Calculated properties

Q: What does DFT (PBE) give for trigonal Sn3SSe2 (space group P-3m1) (keeping the Pb3SSe2 lattice) (remark: without LO-TO splitting)?
A: The highest Γ-point phonon frequency is 174 cm^-1.

Q: What does MACE-MPA-0 (machine-learned potential) give for Cu3Pd3Sb2 (space group I-4m2) (remark: without LO-TO splitting)?
A: The highest Γ-point phonon frequency is 179 cm^-1.

When LiOH (P4/nmm) is measured, the highest zone-centre phonon is 3678 cm⁻¹ (powder, infrared absorption).
Task: estimate the DFT (LDA) result for tetragonal anhydrous lithium hydroxide (LiOH) (space group P4/nmm) (remark: without LO-TO splitting).
Answer: highest Γ-point phonon frequency 3797 cm^-1

Q: What does DFT (PBE) give for marcasite iron ditelluride (space group Pnnm) (-3% [010] uniaxial strain) (remark: without LO-TO splitting)?
A: The highest Γ-point phonon frequency is 281 cm^-1.

Task: estimate the DFT (PBEsol) result for rhombohedral AlGaAsSb (space group R3m) (remark: without LO-TO splitting).
Answer: highest Γ-point phonon frequency 323 cm^-1

Experiment gives BaSi2 (orthorhombic, Pnma) a highest zone-centre phonon of 486 cm⁻¹ (film, Raman microscopy).
Task: estimate the DFT (r2SCAN) result for SrSi2-type barium silicide (remark: without LO-TO splitting).
Answer: highest Γ-point phonon frequency 351 cm^-1

Task: estimate the PET-OMAD-S (machine-learned potential) result for trigonal magnesium tin nitride (MgSnN2) (space group P3m1) (remark: without LO-TO splitting).
Answer: highest Γ-point phonon frequency 657 cm^-1

Task: estimate the DFT (PBEsol) result for orthorhombic FeSbI (space group Pmn21) (remark: without LO-TO splitting).
Answer: highest Γ-point phonon frequency 264 cm^-1

Task: estimate the DFT (r2SCAN) result for trigonal ordered InAs0.5Sb0.5 (space group P3m1) (at 4.5 GPa) (remark: without LO-TO splitting).
Answer: highest Γ-point phonon frequency 226 cm^-1

Q: What does DFT (PBE) give for L10 IrV (space group P4/mmm) (+0.75% biaxial strain parallel to (001)) (remark: without LO-TO splitting)?
A: The highest Γ-point phonon frequency is 231 cm^-1.

Q: What does PET-OMat-S (machine-learned potential) give for GdFeInO4 (space group I4mm) (remark: without LO-TO splitting)?
A: The highest Γ-point phonon frequency is 595 cm^-1.

Task: estimate the PET-MAD-S 1.6 (machine-learned potential) result for orthorhombic W2Nb2CN3 (space group Cmmm) (remark: without LO-TO splitting).
Answer: highest Γ-point phonon frequency 734 cm^-1

Q: What does GFN1-xTB (tight binding) give for hexagonal ordered Sn0.5Ge0.5 (space group P63mc) (remark: without LO-TO splitting)?
A: The highest Γ-point phonon frequency is 236 cm^-1.

Q: What does SevenNet-l3i5 (machine-learned potential) give for LuTaO4 (space group P-4m2) (remark: without LO-TO splitting)?
A: The highest Γ-point phonon frequency is 676 cm^-1.

Q: What does MACE-MPA-0 (machine-learned potential) give for HfTa3C2P2 (space group P3m1) (remark: without LO-TO splitting)?
A: The highest Γ-point phonon frequency is 416 cm^-1.

Q: What does PET-MAD-S 1.6+D3(BJ) (machine-learned potential) give for cubic ZrSnCa2O6 (space group Fm-3m) (at 5 GPa) (remark: without LO-TO splitting)?
A: The highest Γ-point phonon frequency is 931 cm^-1.

Task: estimate the DFT (PBE) result for tetragonal ordered Hf0.25Zr0.75S2 (space group P-4m2) (remark: without LO-TO splitting).
Answer: highest Γ-point phonon frequency 365 cm^-1

Q: What does DFT (r2SCAN) give for tetragonal Al2Ni (space group I4/mmm) (remark: without LO-TO splitting)?
A: The highest Γ-point phonon frequency is 458 cm^-1.

Task: estimate the DFT (PBE) result for trigonal SnPb2S3 (space group P-3m1) (at 2 GPa) (remark: without LO-TO splitting).
Answer: highest Γ-point phonon frequency 236 cm^-1

Experiment gives unstrained PbTe (Fm-3m) a highest zone-centre phonon of 31.69 cm⁻¹ (300 K, zone-centre TO phonon).
Task: estimate the DFT (PBEsol) result for rock-salt lead(II) telluride (space group Fm-3m) (+1% equibiaxial strain in (001), other strain components zero) (remark: without LO-TO splitting).
Answer: highest Γ-point phonon frequency 45 cm^-1

Q: What does DFT (PBEsol) give for hcp palladium (space group P63/mmc) (remark: without LO-TO splitting)?
A: The highest Γ-point phonon frequency is 224 cm^-1.

In experiments on unstrained PbTiO3 (tetragonal, P4mm), the highest zone-centre phonon is 794 cm⁻¹ (single crystal, A1(LO3) mode, Raman).
Q: What does DFT (PBEsol) give for tetragonal PbTiO3 (space group P4mm) (+2.4% uniaxial strain along [110], other dimensions held) (remark: without LO-TO splitting)?
A: The highest Γ-point phonon frequency is 657 cm^-1.

Q: What does DFT (PBE) give for rhombohedral GaY2Sc3N6 (space group R3) (remark: without LO-TO splitting)?
A: The highest Γ-point phonon frequency is 623 cm^-1.

When unstrained ZrO2 (tetragonal, P42/nmc) is measured, the highest zone-centre phonon is 648 cm⁻¹ (powder, Raman spectroscopy).
Q: What does DFT (PBE) give for t-zirconium oxide (+3% biaxial strain parallel to (001)) (remark: without LO-TO splitting)?
A: The highest Γ-point phonon frequency is 597 cm^-1.

Task: estimate the PET-MAD-S 1.6+D3(BJ) (machine-learned potential) result for hexagonal ordered Sn1.5Si1.5N4 (space group P-6) (remark: without LO-TO splitting).
Answer: highest Γ-point phonon frequency 972 cm^-1

Experiment gives ScN (Fm-3m) a highest zone-centre phonon of 340.7 cm⁻¹ (film, spectroscopic ellipsometry).
Task: estimate the DFT (LDA) result for rock-salt scandium mononitride (remark: without LO-TO splitting).
Answer: highest Γ-point phonon frequency 315 cm^-1

Task: estimate the r2SCAN+D3(BJ) result for InGa4AlP6 (space group R3) (remark: without LO-TO splitting).
Answer: highest Γ-point phonon frequency 449 cm^-1

Task: estimate the PET-OMat-S (machine-learned potential) result for orthorhombic TiWSi2 (space group Pmc21) (remark: without LO-TO splitting).
Answer: highest Γ-point phonon frequency 436 cm^-1

Task: estimate the SevenNet-l3i5 (machine-learned potential) result for cubic SnRuZrMg (space group F-43m) (remark: without LO-TO splitting).
Answer: highest Γ-point phonon frequency 191 cm^-1

Task: estimate the DFT (PBEsol) result for orthorhombic hafnium monosilicide (HfSi) (space group Cmmm) (keeping the TiSi lattice) (remark: without LO-TO splitting).
Answer: highest Γ-point phonon frequency 410 cm^-1

Measurements on unstrained SiC (3C (zinc blende), F-43m) find a highest zone-centre phonon of 797.5 cm⁻¹ (292 K, FTIR reflectance).
Task: estimate the non-SCC DFTB (tight binding) result for zinc-blende carborundum (-2% biaxial strain parallel to (001)) (remark: without LO-TO splitting).
Answer: highest Γ-point phonon frequency 850 cm^-1

Q: What does MACE-MPA-0 (machine-learned potential) give for hexagonal BiCd2 (space group P-6m2) (remark: without LO-TO splitting)?
A: The highest Γ-point phonon frequency is 89 cm^-1.